Compound & Symmetry & Case & Functional & Remark & Result & measured \\
\hline
melilite-type Ca2MgGe2O7 & - & - & r2SCANh & - & calculated electronic band gap 5.23 eV & - \\
CsLuTe2 & R-3m & - & r2SCAN+rVV10 & - & magnetic moment 0.00 Bohr magnetons per atom & - \\
TmOI & P4/nmm & - & PBE & - & volume per atom 26.1 Å³ per atom & volume 23.08 Å³/atom (diffraction) \\
RbLaEuF6 & P3 & - & r2SCAN+U, with Eu²⁺ and U = 5 eV & - & position of the lowest unoccupied 4f level (r2SCAN+U) 15.5 eV; top of the occupied 4f states (r2SCAN+U) 4.4 eV & - \\
B2 YIr & - & (111) surface plane & r2SCAN & - & E_vac − EF 3.45 eV & - \\
NaAgTe & P-6m2 & - & r2SCAN & - & volume per atom 28.4 Å³ per atom & - \\
Cs2BaVBr6 & P21/c & - & PBE & - & volume per atom 38.5 Å³ per atom & - \\
Ba4B2ON4 & C2/m & - & r2SCAN & - & ρ 4.79 g/cm³; energy above the convex hull of competing phases 105 meV/atom; atomization energy per atom 5.27 eV atom⁻¹ & Ba4B2ON4 (orthorhombic): density 5.081 g/cm³ (calculated from X-ray cell) \\
SrCaCrTcO6 & P21 & - & r2SCAN & - & ρ 5.40 g/cm³; energy above the convex hull of competing phases 5 meV/atom; atomization energy per atom 5.64 eV atom⁻¹; density of states at the Fermi energy 0.35 per eV per atom & - \\
NaZnH3 & Pm-3m & - & PBE & - & ρ 3.04 g/cm³; energy above the convex hull of competing phases 101 meV/atom; atomization energy per atom 1.81 eV atom⁻¹; density of states at the Fermi energy 0.07 per eV per atom & - \\
K4CrSe2Cl3 & R-3m & - & r2SCAN+rVV10 & the magnetic order is undecided & highest magnetic moment on any atom 3.13 μB; magnetic polarization J 0.13 T; energy of the lowest non-ferromagnetic order relative to the ferromagnetic state 0.0 meV per magnetic atom & - \\
KLaF4 & I41/amd & - & r2SCAN & - & clamped-ion permittivity ε∞ computed with the r2SCAN functional 2.26 & - \\
(C2HN3Cl2)(Cl2) & P-1 & - & r2SCAN+D4 & - & ρ 1.99 g/cm³; energy above the convex hull of competing phases 201 meV/atom & - \\
SbSBr3Cl6 & R-3m & - & r2SCAN+D4 & - & volume per atom 28.9 Å³ per atom & - \\
CsLaCuTe3 & Cmcm & - & r2SCAN+rVV10 & - & heat of formation -1.12 eV atom⁻¹ & - \\
Al3AsP2 & Cmc21 & - & a fit to the RPA's screening (on r2SCAN's bands) & - & inverse screening radius 1.20 Å⁻¹ & - \\